* AuN2Te (P-1): BEEF-vdW formation energy -0.1 eV per atom
* Br2Fr2I3P (Cm): HSE06 hybrid DFT highest zone-centre vibration of the computed cell 379.6 cm⁻¹, energy of mixing from Fr2PBr5 and Fr2PI5 in the I4mm structure 3.568 meV/atom
* BeHPSr (P3m1), same cell size and shape as CaBePH: r2SCAN0 computed band gap 2.8 eV
* MgO6Ta2 (P42/mnm), -3% biaxial strain parallel to (001): revTPSS computed smallest direct gap 3.284 eV; vs experimental value: unstrained MgO6Ta2 (P42/mnm): band gap 4.28 eV (absorption edge in optical transmission)
* GeZr (Cmcm), -1.5% biaxial strain parallel to (001): DFT (PBEsol) (remark: without LO-TO splitting) highest zone-center phonon 260 cm⁻¹
* Si3GeSn2 (P3m1): GFN1-xTB (tight binding) shear modulus (Hill average) 24.31 GPa, Young's modulus (Hill average) 65.03 GPa, elastic constant C11 101.2 GPa, elastic constant C12 48.39 GPa, elastic constant C13 46.68 GPa, elastic constant C33 114.8 GPa
* NiSe2 (P-3m1): rSCAN density of states within about 0.2 eV of the Fermi level 0.436 states/eV per atom, mean Fermi velocity 4.820 10⁵ m/s
* AlAs3Ga2 (C222): PET-MAD-S 1.6+D3(BJ) (machine-learned potential) formation energy -0.5 eV per atom